{"compound": "InAgO", "space_group": "Cmme", "method": "GGA-PBEsol", "remark": "doubtful", "a [Å]": 6.670, "unit cell dimension c [Å]": 3.732, "mean bond length between the Ag site and its 2 nearest neighbours [Å]": 2.098}
{"compound": "C40 VSi2", "space_group": "P6422", "system": "-3% uniaxial strain along [11-20]", "method": "GGA-PBE", "strain averaged over the two transverse directions [%]": 0.445}
{"compound": "MoSeTe", "system": "nanosheet, -1.5% uniaxial strain along a shortest lattice vector", "method": "LAK", "remark": "doubtful", "conduction band minimum below the vacuum level [eV]": 3.3}
{"compound": "Pr₂ZnTiO₆", "space_group": "Fm3̄m", "method": "GGA-PBEsol", "remark": "doubtful", "DOS at EF [states/eV per atom]": 2.449, "spin polarisation near the Fermi level [%]": 100}
{"compound": "calomel (dimercury dichloride)", "method": "r2SCAN+D3(BJ)", "calculated lowest direct band-gap energy E_dir [eV]": 3.337}
{"compound": "Ga₂AlNSb₂", "space_group": "I4̄m2", "system": "+1% biaxial strain in the (110) plane", "method": "GGA-PBE", "a [Å]": 3.975, "unit cell dimension c [Å]": 17.56, "mass density [g/cm^3]": 5.076, "mean nearest-neighbor separation [Å]": 2.403, "minimum first-shell coordination distance d_min of Sb [Å]": 2.624, "longest Sb bond length in the first coordination shell [Å]": 2.667}
{"compound": "TaNb₂WGe₄", "space_group": "R3m", "method": "PET-OMAD-S (machine-learned potential)", "remark": "without LO-TO splitting", "maximum zone-center phonon frequency (no LO-TO splitting) [1/cm]": 259}
{"compound": "LiSrP", "space_group": "P-62m", "method": "GGA-PBEsol", "direction-averaged hole mass mh (harmonic mean) [m₀]": 0.288, "G_VRH [GPa]": 31.72, "aggregate Young's modulus Y (VRH) [GPa]": 77.49, "elastic stiffness c11 [GPa]": 73.96, "elastic stiffness c12 [GPa]": 27.54}
{"compound": "HfZrSnSe₆", "space_group": "P3m1", "method": "rev-vdW-DF2", "heat of formation [eV/atom]": -1.0}
{"compound": "NbAl5", "space_group": "P6322", "method": "rSCAN", "average volume per atom [Å³/atom]": 16}
{"compound": "ScLaSi₂O₇", "space_group": "C2", "method": "GGA-PBEsol", "average volume per atom [Å³/atom]": 13}
{"compound": "BiTi₂SbO₆", "space_group": "Cm", "method": "GGA-PBE", "magnetic moment per atom [μ_B/atom]": 0.2}
{"compound": "hexagonal zinc(II) sulfide", "method": "r2SCAN+D3(BJ)", "calculated lowest direct band-gap energy E_dir [eV]": 2.786, "experimental value": "band gap 3.91 eV (2H, 2 K, gap at Gamma)"}
{"compound": "Ru", "space_group": "Fm-3m", "method": "DFT-LDA", "average volume per atom [Å³/atom]": 13, "experimental value": "Ru (P63/mmc): volume 13.57 Å³/atom (diffraction)"}
{"compound": "PbSn₄S₅", "space_group": "I4/mmm", "system": "on the lattice of PbSn4Se5", "method": "r2SCAN+rVV10", "remark": "doubtful: a control may not isolate what it is meant to, or may not be quite as described", "calculated lowest direct band-gap energy E_dir [eV]": 0.242}
{"compound": "cubic double perovskite strontium zinc tungstate", "method": "PET-OMat-S (machine-learned potential)", "average volume per atom [Å³/atom]": 13, "experimental value": "volume 12.59 Å³/atom (diffraction)"}
{"compound": "ordered CsTa₀.₅Nb₀.₅O₃", "space_group": "Fm3̄m", "method": "MACE-MPA-0 (machine-learned potential)", "G_VRH [GPa]": 106.4, "aggregate Young's modulus Y (VRH) [GPa]": 263.1, "elastic stiffness c11 [GPa]": 310.5, "elastic stiffness c12 [GPa]": 94.12, "elastic stiffness c44 [GPa]": 105.3, "Poisson's ratio from the Hill-averaged bulk and shear moduli": 0.236}
{"compound": "hcp platinum", "method": "r²SCAN", "a [Å]": 2.734, "unit cell dimension c [Å]": 4.760, "mass density [g/cm^3]": 21.03, "mean nearest-neighbor separation [Å]": 2.734, "experimental value": "Pt (Fm-3m): density 21.37 g/cm³ (298 K)"}
{"compound": "TaTi₄C₅", "space_group": "R3̄m", "system": "+1.5% uniaxial strain along [0001]", "method": "r²SCAN", "strain averaged over the two transverse directions [%]": -0.283}
{"compound": "Lu2GaAlO6", "space_group": "P-6m2", "method": "MACE-MPA-0+D3(BJ) (machine-learned potential)", "bulk modulus B [GPa]": 172}
{"compound": "rock-salt gallium(III) nitride", "space_group": "Fm3̄m", "method": "GGA-PBEsol", "bulk modulus B [GPa]": 232, "experimental value": "bulk modulus 208 GPa (NaCl type, high-pressure phase, equation-of-state fit, high-pressure X-ray diffraction)"}
{"compound": "CrWN₂", "space_group": "P6̄m2", "method": "SCAN", "density of states within about 0.2 eV of the Fermi energy [states/eV per atom]": 0.604, "average Fermi velocity [10⁵ m/s]": 2.529, "spin polarisation near the Fermi level [%]": 81.73, "largest on-site spin moment [Bohr magnetons]": 1.698}
{"compound": "Ta2O5", "space_group": "Pmm2", "system": "+1.5% uniaxial strain along [010]", "method": "GGA-PBEsol", "longest O bond length in the first coordination shell [Å]": 2.132, "strain averaged over the two transverse directions [%]": -0.295}
{"compound": "Ti₃Al₅", "space_group": "Pmmm", "method": "GGA-PBEsol", "a [Å]": 3.882, "b [Å]": 3.998, "unit cell dimension c [Å]": 8.054, "mass density [g/cm^3]": 3.700, "mean nearest-neighbor separation [Å]": 2.741, "minimum first-shell coordination distance d_min of Al [Å]": 2.713}